Computed values

[DFT (PBE)] rhombohedral LuCs3Cl3Br3 (R3m, no. 160), P = 1.5 GPa: volume = 40 A^3/atom
[MACE-MPA-0 (machine-learned potential)] orthorhombic Ta8C3N5 (Pmm2, no. 25), ordered Pmm2 structure with 42% unlike-atom pairs: volume = 11 A^3/atom
[SevenNet-l3i5 (machine-learned potential)] MgZnSi2O6 (R3): volume = 9 A^3/atom
[DFT (PBE)] monoclinic SnGe2STe2 (Cm, no. 8): volume = 28 A^3/atom
[r2SCAN meta-GGA] SbAlPAs (P3m1): volume = 28 A^3/atom
[vdW-DF-cx] rhombohedral ordered In0.5Ga0.5Sb (R-3m, no. 166): volume = 26 A^3/atom
[SevenNet-l3i5 (machine-learned potential)] monoclinic Ni2PdPt (C2/m, no. 12), -2% strain applied along the [100] axis: volume = 13 A^3/atom
[PET-OMAD-S (machine-learned potential)] Ti3MoSi8 (P2/m): volume = 14 A^3/atom
[PET-OMat-S (machine-learned potential)] tetragonal ordered Li2Zr0.5Ti0.5SiO5 (P4mm, no. 99): volume = 11 A^3/atom
[PET-OMAD-S (machine-learned potential)] PdGe (P63/mmc): volume = 17 A^3/atom [observed: PdGe (Pnma): volume 15.75 Å³/atom (diffraction)]
[GFN1-xTB (tight binding)] tetragonal Bi2Te (P4/nmm, no. 129), P = 1 GPa: volume = 27 A^3/atom
[DFT (PBE)] cubic Ga2CoO4 (Fd-3m, no. 227), -1% strain applied along the [110] axis: volume = 11 A^3/atom
[r2SCAN+rVV10] LaAg (Pm-3m): volume = 27 A^3/atom [observed: volume 26.58 Å³/atom (diffraction)]
[DFT (PBEsol)] orthorhombic PbAu4SiP2Sb2 (Amm2, no. 38): volume = 23 A^3/atom
[SevenNet-l3i5 (machine-learned potential)] rhombohedral Al2CTe (R3m, no. 160), -2% strain applied along the [1-100] axis: volume = 18 A^3/atom
[r2SCAN meta-GGA] Sn2CdZnO4 (P4/mmm): volume = 14 A^3/atom